First-principles data

With DFT-PBEsol, we obtain for B₂CaO₆Si (R-3) a shear modulus (Hill average) of 79.34 GPa, a Young's modulus (Hill average) of 201.9 GPa, an elastic constant C11 of 374.7 GPa, an elastic constant C12 of 93.64 GPa and an elastic constant C13 of 80.76 GPa. Calculations on MgPb₂Se₄Sn (C2/m) with PET-OMat-S (machine-learned potential) (remark: without LO-TO splitting) yield a highest zone-center phonon frequency of 185 cm-1. With optB88-vdW, we obtain for MgO₃Zn₂ (P3m1) (biaxially strained by +3% in the (0001) plane) an energy relative to the unstrained cell of 15.30 meV/atom and a mean in-plane stress, positive in tension of 6.493 GPa. With DFT (LDA), we obtain for AgCdCuS₂SiTe₂ (C2) (remark: doubtful: the gap is so narrow that the bands may be inverted) a mean electron effective mass of 0.12 m_e. Calculations on Mg5STe4 (R3m) with PBEsol+U yield a hole mass (harmonic mean over directions) of 0.461 m_e. Calculations on AgPd₂Sn₂ (P-3m1) with SOGGA yield a calculated band gap of 0.00 eV. Calculations on AgNi (Pm-3m) with DFT-HSE06 yield a formation energy of 0.42 eV/atom. Calculations on BMgRh₃ (Pm-3m) with DFT (LDA) yield a formation energy of -0.37 eV/atom. Calculations on NaO2Cl (Cmcm) with DFT-PBEsol yield a mean electronic relative permittivity of 2.744 and a long-wavelength refractive index (mean over directions) of 1.656. Calculations on HgTa₅ (P4/mmm) with rev-vdW-DF2 yield a formation energy of 0.22 eV/atom. With DFT-HSE06, we obtain for CPbSi₈ (R3m) a formation energy of 0.40 eV/atom. With DFT-r2SCAN, we obtain for AgAu₄Sb₃Sr₂ (P-4m2) (lattice parameters set to Ba₂AgAu₄Sb₃ values) a mean distance to the nearest neighbour of 2.917 Å and a mean distance from the Sr site to its 16 nearest neighbours of 3.683 Å. With DFT-HSE06, we obtain for MgZn5O6 (P-3m1) (+1% uniaxial strain along [0001], other dimensions held) a calculated band gap of 3.05 eV. With DFT-HSE06, we obtain for BaCuGe₂Sn (I4mm) a density of states within about 0.2 eV of the Fermi level of 0.228 states/eV per atom. Calculations on Cl₆KPb₂Tl (R3) with mBEEF yield a hole mass (harmonic mean over directions) of 0.552 m_e. Calculations on HILu (R-3m) with BEEF-vdW yield a formation energy of -0.96 eV/atom. In experiments on Ta2O5 (Pmmm), the volume is 12.73 Å³/atom (diffraction). With PET-OMAD-S (machine-learned potential), we obtain for tantalum(V) oxide (Pmmn) (remark: doubtful) a volume of 13.8 Å³/atom. With DFT (LDA), we obtain for YSi2 (P6/mmm) a density of states within about 0.2 eV of the Fermi level of 0.579 states/eV per atom and a mean Fermi velocity of 6.937 10⁵ m/s. With DFT-PBEsol, we obtain for calcium metaborate (Cccm) (remark: without LO-TO splitting) a highest zone-center phonon frequency of 1233 cm-1. With HSE12, we obtain for CaCdGa3 (I-4m2) a bulk modulus of 55 GPa. Calculations on ordered Sr₀.₅Ca₀.₅TiO₃ (Pmc2₁) with DFT-r2SCAN yield a volume of 11.6 Å³/atom. With WC, we obtain for Mg2LaCuP3 (P63/mmc) (remark: doubtful: it includes the strain energy of another functional's geometry) a formation energy of -0.65 eV/atom. Calculations on CNTi₂V₂ (Imm2) with DFT-PBEsol yield a density of states within about 0.2 eV of the Fermi level of 0.507 states/eV per atom, a shear modulus (Hill average) of 112.5 GPa, a Young's modulus (Hill average) of 284.7 GPa, a Drude plasma energy (mean over directions) of 3.279 eV, a resistivity times mean free path, ρλ (mean over directions) of 14.97 10⁻¹⁶ Ω m² and a Poisson's ratio (Hill average) of 0.266. Experiment gives unstrained GaSe (γ, R3m) a highest zone-centre phonon of 307.4 cm⁻¹ (single crystal, 298 K, A1 mode, Raman scattering). With SevenNet-l3i5+D3(BJ) (machine-learned potential), we obtain for gamma-gallium(II) selenide (R3m) (+1% axial strain in the [1-100] direction) (remark: without LO-TO splitting) a highest zone-center phonon frequency of 284 cm-1.